Cs2AuInBr6 (space group Fm-3m), under 1 GPa pressure | PET-OMat-S (machine-learned potential) | volume 33.8 Å3/atom
Ba2CaMn3O6 (space group Fmmm) | PBE+U | volume 16.5 Å3/atom
MgInAlO4 (space group R3m), ε_[1-100] = -1%, uniaxial | SevenNet-0 (machine-learned potential) | volume 11.5 Å3/atom
ZrNb3Al2C2 (space group P3m1), under 3 GPa pressure | PBEsol | volume 14.6 Å3/atom
GdNi2Si3 (space group P6/mmm) | PET-OMat-S (machine-learned potential) | volume 14.3 Å3/atom
LiTaO3 (space group Cmcm) | MACE-MPA-0 (machine-learned potential) | volume 14.8 Å3/atom; vs experiment: LiTaO3 (R3c): volume = 10.57 Å³/atom (293 K, diffraction)
Zn4As2S (space group P3m1) | SevenNet-0 (machine-learned potential) | volume 23.5 Å3/atom
HfWO4 (space group Cmmm), -3% uniaxial strain along [001] | PET-MAD-S 1.6 (machine-learned potential) | volume 11.8 Å3/atom
SrIn2P2 (space group P63/mmc) | r2SCAN | volume 26.3 Å3/atom; vs experiment: volume = 25.86 Å³/atom (90 K, diffraction)
VNbO4 (space group Pmmm), +0.5% biaxial strain parallel to (001) | SevenNet-l3i5 (machine-learned potential) | volume 11.7 Å3/atom
CrCdSTe (space group P3m1), ε_[1-100] = +1%, uniaxial | PET-OMat-S (machine-learned potential) | volume 22.3 Å3/atom
Co3PbC (space group Pm-3m) | SevenNet-0 (machine-learned potential) | volume 11.9 Å3/atom
HfSSe (space group P3m1), P3m1 order with 50% unlike pairs | MACE-MPA-0+D3(BJ) (machine-learned potential) | volume 22.7 Å3/atom
NbCr2TiP4 (space group Pm), at 6 GPa | PET-OMat-S (machine-learned potential) | volume 14.2 Å3/atom
NaCl-type InSe | PBEsol | volume 24.4 Å3/atom
Ga2NP (space group Pm), +2% biaxial strain in the (100) plane | PBEsol | volume 15.8 Å3/atom
LiMgAlF6 (space group P312) | PET-MAD-S 1.6 (machine-learned potential) | volume 9.7 Å3/atom
ordered Cd0.5Zn0.5Te (space group P-4m2) | PET-OMAD-S (machine-learned potential) | volume 31.0 Å3/atom
CaBi2 (space group Cmcm) | PBEsol | volume 29.9 Å3/atom; vs experiment: volume = 30.82 Å³/atom (diffraction)
TiW2Ta2 (space group Cm), ε_[001] = -1.2%, uniaxial | PBE | volume 16.9 Å3/atom
FePt2Ni (space group P4/mmm) | MACE-MPA-0 (machine-learned potential) | volume 13.8 Å3/atom
rock-salt BaS (space group Fm-3m), ε_[110] = +1%, uniaxial | PET-OMAD-S (machine-learned potential) | volume 32.1 Å3/atom; vs experiment: unstrained BaS (Fm-3m): volume = 32.58 Å³/atom (diffraction)
ordered Ta0.25Nb0.75N (space group Pmm2), +1.5% biaxial strain parallel to (001) | PBEsol | volume 10.9 Å3/atom
RuCo2NiSi8 (space group R3m), ε_[0001] = -3%, uniaxial | MACE-MPA-0 (machine-learned potential) | volume 13.5 Å3/atom
Hf3NbO8 (space group Amm2) | SevenNet-l3i5 (machine-learned potential) | volume 11.3 Å3/atom
TaVS5 (space group Pm) | PET-MAD-S 1.6 (machine-learned potential) | volume 20.9 Å3/atom
SnGeSb4Se8 (space group P2/m) | r2SCAN | volume 26.3 Å3/atom
LaCoAl2 (space group Cmmm), +1% biaxial strain in the (001) plane | PBE | volume 20.5 Å3/atom
Ta2NbWCo12 (space group I4/mmm), -0.8% biaxial strain parallel to (001) | PET-OMAD-S (machine-learned potential) | volume 11.3 Å3/atom
NbMoS3Se (space group P3m1), under 0.5 GPa pressure | rev-vdW-DF2 | volume 19.3 Å3/atom
RuCoAs (space group P4/nmm) | LDA | volume 12.5 Å3/atom
WSeTe (space group P63mc) | r2SCAN+D3(BJ) | volume 22.8 Å3/atom